First-principles data

Al4 Ga2 N5 P1 in P3m1, +2.25% biaxial strain in the (11-20) plane; optB88-vdW; DOS within ~0.4 eV of EF: 0.061 states/eV per atom
Co1 Re2 Sn3 in Cmmm; optPBE-vdW; DOS within ~0.4 eV of EF: 0.987 states/eV per atom
Ta in Im-3m; DFT-PBEsol; DOS within ~0.4 eV of EF: 1.326 states/eV per atom; free-carrier plasma energy averaged over all directions: 9.103 eV; direction-averaged ρλ: 4.122 10⁻¹⁶ Ω m²; vs observed: plasma energy 7.2 eV (295 K, Drude fit)
As2 Ga6 In1 Sb5 in R3m; r2SCAN+D3(BJ); DOS within ~0.4 eV of EF: 0.042 states/eV per atom